| compound | symmetry | case | functional | atomic volume [Å^3/atom] | measured |
|---|---|---|---|---|---|
| Hf3Zr2CN4 | R3m | - | DFT (PBE) | 12.1 | - |
| ordered In0.5Ga1.5O3 | R3 | -2% biaxial strain parallel to (0001) | PET-OMAD-S (machine-learned potential) | 10.2 | - |
| NbMoSe2Te2 | P-6m2 | +2% biaxial strain in the (0001) plane | optB88-vdW | 25.7 | - |
| Al3N2Sb | P3m1 | - | DFT-LDA | 14.9 | - |
| Ag3VO4 | C2/c | -1.5% biaxial strain in the (001) plane | PET-OMAD-S+D3(BJ) (machine-learned potential) | 13.2 | unstrained Ag3VO4 (C2/c): volume 14.55 Å³/atom (153 K, diffraction) |
| Na2InPb | F-43m | - | DFT (PBE) | 28.7 | - |
| Al3GaP4 | P-43m | -1.5% uniaxial strain along [001] | DFT (PBEsol) | 20.3 | - |
| ZnCdGaSc3O8 | R3m | - | r2SCAN meta-GGA | 12.1 | - |